DFT results

AgLiBaGeSe₄ [I4̄], uniaxial strain ε = +2% along [001] | PBEsol | atomic volume: 26 A^3/atom
fluorite CaF₂, +0.5% biaxial strain parallel to (111) | r²SCAN | atomic volume: 13 A^3/atom [lab value: unstrained CaF2 (Fm-3m): volume 13.58 Å³/atom (diffraction)]
TaOBr₃ [C2/m] | r2SCAN+D3(BJ) | atomic volume: 25 A^3/atom
HgZnO2 [R3m] | PET-OMat-S (machine-learned potential) | atomic volume: 15 A^3/atom
HgSO₄ [F4̄3m], at 4 gigapascals | PBE | atomic volume: 24 A^3/atom [lab value: HgSO4 (Pmn21) at ambient pressure: volume 12.65 Å³/atom (diffraction)]
AlCu [Pm-3m] | PBE | atomic volume: 13 A^3/atom [lab value: AlCu (C2/m): volume 14.03 Å³/atom (diffraction)]
Rh [Fm3̄m] | PBEsol | atomic volume: 14 A^3/atom [lab value: volume 13.75 Å³/atom (diffraction)]
layered perovskite MoSr₂O₄, uniaxial strain ε = +1.2% along [100] | PET-OMat-S (machine-learned potential) | atomic volume: 15 A^3/atom